First-principles data

crystal & space group & theory & mean atomic volume [Å³ per atom] & experiment \\
\hline
CdO & Fm$\bar{3}$m & HSE06 & 13.0 & volume 12.95 Å³/atom (diffraction) \\
Be2SnGeBi2As2 & C2 & HSE06 & 24.9 & - \\